DFT results

With r2SCAN, we obtain for Cu2Ni3O5 [C2/m] a ΔHf of -0.98 eV/atom.

Calculations on CeTi2O6 [C2/c] with r2SCAN yield a ΔHf of -3.42 eV/atom. In the lab, CeTi2O6 (C2/m) shows a formation enthalpy of -2949 kJ/mol, or -3.396 eV/atom (298 K, oxide melt drop solution calorimetry).

Calculations on BaCdSe2 [I4/mcm] with r²SCANh yield a ΔHf of -1.56 eV/atom.

With r2SCAN, we obtain for ZrNb3 [P4/nmm] a ΔHf of 0.03 eV/atom.

With r2SCAN, we obtain for Sc2P [R-3m] a ΔHf of -1.07 eV/atom.

With r²SCAN+rVV10, we obtain for CsCu4Se3 [P4/mmm] a ΔHf of -0.46 eV/atom.

With r²SCAN+rVV10, we obtain for Li9Pd2O4F5 [Immm] a ΔHf of -2.34 eV/atom.

With r²SCAN+rVV10, we obtain for KNbCl6 [C2/c] a ΔHf of -1.80 eV/atom.

With r2SCAN, we obtain for Ti2ReRh [Pm-3m] a ΔHf of -0.75 eV/atom.

Calculations on PbAu2Br4 [P-1] with r²SCAN+rVV10 yield a ΔHf of -0.48 eV/atom.

Calculations on RbLiY2Te4 [R-3m] with r2SCAN yield a ΔHf of -1.60 eV/atom.

Calculations on Ti6RhGa [Pm-3] with PBE yield a ΔHf of -0.36 eV/atom.